First-principles data

When Cu2FeSnS4 (I-42m) is measured, the band gap is 1.5 eV. DFT-PBEsol gives Cu2FeSnS4 (I-42m) a calculated Eg of 0.00 eV.
Experiment gives unstrained SiC (3C, zincblende, F-43m) a band gap of 2.4 eV (298 K). PBEsol+D3(BJ) gives 3C-SiC (+2.4% uniaxial strain parallel to [110]) a calculated Eg of 1.01 eV.
r2SCAN+SOC predicts that Ca₃GeS (Imma) has a calculated Eg of 0.91 eV.
DFT-PBEsol gives TiCoCuAl (P4mm) a calculated Eg of 0.00 eV.
SCAN gives Sr₂TiSnO₆ (P4/mmm) (+0.5% uniaxial strain parallel to [100]) a calculated Eg of 3.27 eV.
HSE06@PBE gives a 2D form of PbSnCl₄ (remark: doubtful: the step to a band edge, which was taken from another method's bands, may not hold here) a calculated Eg of 3.35 eV.
PBEsol0 gives In₂Ga₄ScAlSe₁₂ (P1) (+1.5% biaxial strain in (010), no Poisson relaxation) a calculated Eg of 1.80 eV.
DFT (LDA) gives TiMoN₂ (P6̄m2) (+1.5% uniaxial strain parallel to [0001]) a calculated Eg of 0.00 eV.
DFT-PBEsol gives MgZn₄SSe₄ (Imm2) (lattice parameters set to MgCd₄SSe₄ values) a calculated Eg of 0.83 eV.
DFT-PBEsol gives LiPd₃ (Pm3̄m) (lattice parameters set to LiAu₃ values) a calculated Eg of 0.00 eV.
rev-vdW-DF2 predicts that fluorite-type CoSi₂ (Fm3̄m) (+1.6% isotropic strain within the (001) plane) has a calculated Eg of 0.00 eV.
HSE06@PBE predicts that smithsonite (ZnCO₃) has a calculated Eg of 5.84 eV.
DFT-PBEsol gives Pb4S3Se (R-3m) (-2% biaxial strain in the (0001) plane) a calculated Eg of 0.00 eV.
HSE06@PBE predicts that ordered Ge₀.₃₇₅Si₀.₆₂₅ (Amm2) (-0.8% uniaxial strain parallel to [010]) has a calculated Eg of 0.94 eV.
DFT-HSE06 predicts that Sn2GeSi (P3m1) (at 4.5 GPa) has a calculated Eg of 0.42 eV.
DFT-PBEsol gives Cs2Pt3S2Se2 (Fmm2) (+2% biaxial strain in the (001) plane) a calculated Eg of 1.40 eV.
HSE06@PBE predicts that ordered W₀.₂₅Mo₀.₇₅Te₂ (Pmm2) (+2% isotropic strain within the (010) plane) has a calculated Eg of 0.98 eV.
AM05 predicts that Au₂BiScO₄ (P3̄m1) has a calculated Eg of 1.23 eV.
HSE06@PBE predicts that Rb₄PtPdF₁₂ (R3̄m) has a calculated Eg of 3.75 eV.
DFT-PBEsol gives GaBNSb (Pmn21) a calculated Eg of 0.00 eV.
When Ba0.5Sr0.5TiO3 (alloy, Pm-3m) is measured, the optical gap is 3.05 eV (film, spin-coated at 5500 rpm on Si(100), annealed 850 C, reflectance Tauc plot). rSCAN predicts that BaSrTi₂O₆ (Pm) has a calculated Eg of 2.43 eV.
DFT-PBE predicts that YCd₃ (Fm3̄m) has a calculated Eg of 0.00 eV.
WC gives Au₂HgSiTe₄ (I4̄2m) a calculated Eg of 0.00 eV.
DFT (LDA) predicts that TaVCo₄ (F4̄3m) (-1.2% uniaxial strain parallel to [001]) has a calculated Eg of 0.00 eV.
HSE06@PBE predicts that Li₂HgGeO₄ (C222₁) (+3% uniaxial strain parallel to [010]) has a calculated Eg of 2.94 eV.
Experiment gives unstrained Cd0.5Zn0.5Se (alloy, F-43m) a band gap of 2.1 eV (experimental value quoted from Adachi's 2009 compilation). HSE06@PBE gives ordered Cd₀.₅Zn₀.₅Se (P3m1) (lattice parameters set to CdZnS₂ values) a calculated Eg of 1.91 eV.
Measurements on unstrained Al5C3N (alloy, P63/mmc) find a band gap of 2.2 eV. MS2 gives Al₅C₃N (P6₃/mmc) (+1% uniaxial strain parallel to [0001]) a calculated Eg of 1.66 eV.
HSEsol gives a 2D form of ZrSSe a calculated Eg of 1.57 eV.
HSE06@PBE predicts that KInClBr (P4mm) (on the lattice of TlInClBr) has a calculated Eg of 3.24 eV.
HSE06+D3(BJ) predicts that K₃RbSeS₄ (R3m) has a calculated Eg of 1.78 eV.
DFT-PBEsol predicts that TaNb3AsP3 (Cm) (+2% biaxial strain in the (001) plane) has a calculated Eg of 0.00 eV.
SCAN predicts that ordered Ge₀.₅Si₂.₅N₄ (R3̄m) (-3% isotropic strain within the (0001) plane) has a calculated Eg of 3.17 eV.